pyrochlore neodymium zirconium oxide, element: Nd by r2SCAN, harmonic -> lowest optical phonon at Γ (negative if imaginary) by r2SCAN 45 cm⁻¹, highest phonon at Γ without the LO shift by r2SCAN 752 cm⁻¹, lowest phonon among the waves that double the cell (negative if imaginary) by r2SCAN 46 cm⁻¹, most imaginary phonon (negative, or 0 if there is none) by r2SCAN 0 cm⁻¹, top of the phonon spectrum by r2SCAN 762 cm⁻¹, mean phonon frequency by r2SCAN 319 cm⁻¹
cubic Ni3 Sb4 Th3 (I-43d, no. 220) by r2SCAN+rVV10 -> calculated band gap 0.8 eV
orthorhombic Ru4 Y3 Zn7 (Immm, no. 71) by DFT (r2SCAN) -> density 7.66 g/cm³, energy above competing phases 75 meV/atom, cohesive energy 3.68 eV/atom, states at Fermi level 0.45 per eV per atom
rhombohedral As1 Cd2 In1 Te1 (R3m, no. 160) by r2SCANh -> calculated least direct gap 0.88 eV, density 6.01 g/cm³
orthorhombic Au1 Cs3 Sn4 (Pmmn, no. 59) by r2SCAN+rVV10 -> hole mass in the heaviest direction 36.93 mₑ, holes' distance to the next band at their edge 0.01 eV, electrons' least distance to the next band, among the states near their edge 0.00 eV, holes' least distance to the next band, among the states near their edge 0.00 eV, mean mass of the heavier carrier 0.62 mₑ, contrast between the electrons' and the holes' directions 3.6
cubic Pb3 Po4 Sn1 (Pm-3m, no. 221) by DFT (r2SCAN) -> density 8.98 g/cm³, energy above competing phases 5 meV/atom, cohesive energy 2.84 eV/atom, states at Fermi level 0.00 per eV per atom
rhombohedral Pt1 S1 Sn1 (R3, no. 146) by r2SCAN+rVV10 -> formation energy -0.7 eV per atom
tetragonal C2 Pt1 Th2 (I4/mmm, no. 139) by DFT-PBE -> formation energy -0.6 eV per atom
orthorhombic Br5 Hf2 Se1 (Amm2, no. 38) by rev-vdW-DF2 -> volume 30 Å³ per atom
monoclinic Br3 I1 Nb2 S4 (Cm, no. 8) by r2SCAN with spin-orbit coupling -> band gap with spin-orbit coupling in r2SCAN 0.96 eV
Ta2NiH (C2/m) by DFT (r2SCAN) -> formation energy -0.3 eV per atom
L12 Pt3Al by r2SCAN+rVV10 -> formation energy -0.7 eV per atom; vs observed: Pt3Al (P4/mbm): formation enthalpy -280 kJ/mol (quoted from the de Boer 1988 and Pretorius 1991 compilations)
tetragonal Al6 Sc1 Ti1 (P4/mmm, no. 123) by DFT (r2SCAN) -> phonon-limited resistivity at 300 K 11 μΩ cm
hexagonal K1 P1 Sr1 (P63/mmc, no. 194) by r2SCAN+rVV10 -> density 3.16 g/cm³, cohesive energy 3.04 eV/atom
monoclinic Ge2 I2 Se1 (Cm, no. 8) by r2SCAN+rVV10 -> magnetic moment 0.0 μB per atom
orthorhombic Br1 Cl2 K1 (Pbca, no. 61) by r2SCAN+rVV10 -> change of the mean refractive index with pressure 59.09 10⁻³ per GPa, largest acousto-optic figure of merit for longitudinal sound 128.86 10⁻¹⁵ s³/kg, largest Brillouin figure n⁷p²/ρv 1498.8 10⁻⁹ m² s/kg